Ca2Pb in Fm-3m was studied in HSE06 with spin-orbit coupling, where its computed bandgap energy equals 0.67 eV. In experiments on Ca2Pb (PbCl2 type, Pnma), the band gap is 0.46 eV.
Within DFT-HSE06, orthorhombic TaZrN3 in Pnma is found to have a computed bandgap energy of 0.00 eV.
triclinic MnCuF4 in P-1 was studied in DFT-r2SCAN, where its computed bandgap energy equals 0.15 eV.
hexagonal ZnTe in P6422 was studied in DFT-HSE06, where its computed bandgap energy equals 1.33 eV. When ZnTe (F-43m) is measured, the band gap is 2.39 eV (2 K).
ThMnCoP2 in I4/mmm was studied in DFT-r2SCAN, where its computed bandgap energy equals 0.00 eV.
orthorhombic PbO2H2 in Pnnm was studied in DFT-HSE06, where its computed bandgap energy equals 3.24 eV.
orthorhombic AlCaBO4 in Pnma was studied in DD-r2SCANH, where its computed bandgap energy equals 8.79 eV.
TlPbI3 in Cmcm was studied in HSEsol, where its computed bandgap energy equals 2.68 eV. In the lab, it shows a band gap of 2.3 eV.
Within DFT-HSE06, triclinic Mg2V2O8H3 in P1 is found to have a computed bandgap energy of 2.70 eV.
tetragonal AgLi4I5 in I-4 was studied in an optimally tuned hybrid with spin-orbit coupling, where its computed bandgap energy equals 6.02 eV.
monoclinic CuTlCs2F6 in C2/m was studied in DFT-r2SCAN, where its computed bandgap energy equals 0.88 eV.
orthorhombic Cs2GeI4 in Fmm2 was studied in DFT-HSE06, where its computed bandgap energy equals 1.41 eV.
Within r2SCAN+D4, tetragonal SBr2 in I-42d is found to have a computed bandgap energy of 1.88 eV.
monoclinic AuNaO2 in C2/m was studied in DFT-HSE06, where its computed bandgap energy equals 3.06 eV.
Within PBE+U, rhombohedral CoGeB2O6 in R-3 is found to have a computed bandgap energy of 3.35 eV.
orthorhombic ordered FeSe0.5S1.5 in Pmn21 was studied in DFT-HSE06, where its computed bandgap energy equals 2.00 eV.
Cs2CaP2O7 in Cm was studied in DFT-HSE06, where its computed bandgap energy equals 6.82 eV.
Within DFT-r2SCAN, tetragonal Heusler FeRh2Sb is found to have a computed bandgap energy of 0.00 eV.
Within DFT-r2SCAN, monoclinic LiBH4 in Cc is found to have a computed bandgap energy of 7.05 eV.
Within DFT-HSE06, parakeldyshite (ZrNa2Si2O7) in P-1 is found to have a computed bandgap energy of 6.51 eV.
orthorhombic FeMgK4Se4 in I222 was studied in DFT-r2SCAN, where its computed bandgap energy equals 0.89 eV.
Within DFT-HSE06, C4OS5 in P21 is found to have a computed bandgap energy of 2.48 eV.
NaO2 in Pnnm was studied in DFT-HSE06, where its computed bandgap energy equals 2.58 eV.
defect chalcopyrite CdGa2Te4 in I-4 was studied in DFT-HSE06, where its computed bandgap energy equals 1.95 eV.